formula	space group	theory	volume per atom [Å^3/atom]	experiment
orthorhombic MoWO₆	Amm2	MACE-MPA-0 (machine-learned potential)	14.6	-
MnP-type palladium monosilicide	Pnma	DFT (PBEsol)	14.6	volume = 14.51 Å³/atom (diffraction)
monoclinic AlGaInBP₄	Cm	GFN1-xTB (tight binding)	20.3	-
monoclinic Pb₆Te₂SeS₃	C2/m	DFT (PBEsol)	28.6	-
monoclinic RbH₂PO₄ (RDP)	P2₁/m	MACE-MPA-0 (machine-learned potential)	14.2	volume = 13.58 Å³/atom (diffraction)
B4 magnesium sulphide	-	PBEsol+D3	22.6	MgS (Fm-3m): volume = 17.61 Å³/atom (diffraction)
monoclinic W₂Nb₂S₃Se₄Te	Cm	DFT-LDA	20.1	-
triclinic SnZnCu₂SSe₃	P1	DFT (PBEsol)	21.8	-
InGaZnO4	R3m	DFT (PBEsol)	11.7	-
L12 AlZr₃	-	PET-MAD-S 1.6 (machine-learned potential)	21.2	volume = 21.18 Å³/atom (diffraction)
orthorhombic AlGa₄P₅	Imm2	DFT (PBE)	20.9	-
orthorhombic Nb₃TaN₄	Imm2	DFT (PBEsol)	10.4	-
zinc-blende InSb	F-43m	DFT-LDA	33.7	volume = 34.12 Å³/atom (diffraction)
Heusler TiCo2Sn	Fm-3m	DFT (PBE)	14.1	volume = 14.02 Å³/atom (diffraction)
CaHgF4	Cmmm	DFT (PBEsol)	16.3	-
trigonal ZnMgO₂	P3m1	DFT (PBE)	12.3	-
triclinic Au₂AgRb₃C₆N₆	P1̄	DFT (PBE)	27.4	-
Si2GeSn	Cm	GFN1-xTB (tight binding)	24.7	-
monoclinic GaAl₂In₃P₃As₃	Cm	PBEsol+D3(BJ)	23.4	-
trigonal AlGa₃As₄	P3m1	DFT (PBEsol)	23.0	-
monoclinic AlGaSc₂N₄	Cm	r2SCAN meta-GGA	10.2	-
AuSn2	I4/mmm	MACE-MPA-0 (machine-learned potential)	24.5	AuSn2 (Pbca): volume = 23.72 Å³/atom (diffraction)
WSeS	C2/m	rev-vdW-DF2	19.7	-
monoclinic Zn₃Mg₃Te₂Se₄	Cm	AM05	26.5	-
antiperovskite PbCa₃O	-	MACE-MPA-0 (machine-learned potential)	23.6	volume = 22.77 Å³/atom (diffraction)
cubic Ga₃AlP₄	P4̄3m	DFT (PBE)	20.9	-
monoclinic TiGe₂O₆	C2	DFT (PBEsol)	15.2	-
cubic Cd₄Te₃Se	P4̄3m	PET-OMAD-S (machine-learned potential)	32.7	-
cubic Al₁₂Mo	Im3̄	SevenNet-0 (machine-learned potential)	16.8	-
orthorhombic ZnMg₃S₂Se₂	Fmm2	DFT (PBEsol)	23.4	-
In2Al5GaO12	P1	DFT (PBE)	11.1	-
monoclinic Sn₂TeS₂Se	Cm	DFT-LDA	24.7	-